First-principles data

When cubic Au2HfAl (Fm-3m, #225) is calculated with optB86b-vdW, the unit-cell parameter a is 6.573 angstrom. Experiment gives it a = 6.55 Å (Cu2AlMn type, from two-phase alloy of this nominal composition, X-ray powder diffraction).
When phenakite (beryllium silicate) is calculated with HSE06+D3, the unit-cell parameter a is 12.380 angstrom and the cell parameter along the c axis is 8.189 angstrom. Experiment gives it a = 12.474, c = 8.251 Å (phenakite).
We ran SCAN on c-Zr3N4 (I-43d) and found that its unit-cell parameter a is 6.770 angstrom. Measurements on it find a = 6.74 Å (powder).
When triclinic silver dimolybdate (P-1, #2) is calculated with DFT (LDA), the unit-cell parameter a is 6.009 angstrom, the b is 7.316 angstrom, the cell parameter along the c axis is 7.451 angstrom, the α is 112.24 °, the lattice parameter β is 92.14 ° and the lattice angle γ is 113.68 °. When Ag2Mo2O7 (P-1) is measured, a = 6.091, b = 7.459, c = 7.667 Å (single crystal, 150 K, single-crystal XRD, on the paper's own axes).
We ran DFT (LDA) on monoclinic tellurium tetrachloride (C2/c, #15) and found that its unit-cell parameter a is 16.281 angstrom, its b is 10.154 angstrom, its cell parameter along the c axis is 14.553 angstrom and its lattice parameter β is 116.78 °.
We ran BEEF-vdW on orthorhombic Cs2HgSn3Se8 (P212121, #19) and found that its unit-cell parameter a is 8.228 angstrom, its b is 13.614 angstrom and its cell parameter along the c axis is 19.124 angstrom. Measurements on it find a = 7.92, b = 12.666, c = 18.538 Å (293 K, diffraction, on the paper's own axes).
We ran RPBE on haydeeite (Cu3Mg(OH)6Cl2) and found that its unit-cell parameter a is 6.436 angstrom and its cell parameter along the c axis is 5.994 angstrom. When it is measured, a = 6.273, c = 5.747 Å (293 K, diffraction).
When CuCd(SeO3)2 (P21/c) is calculated with DFT-HSE06, the unit-cell parameter a is 7.440 angstrom, the b is 10.969 angstrom, the cell parameter along the c axis is 7.357 angstrom and the lattice parameter β is 95.14 °.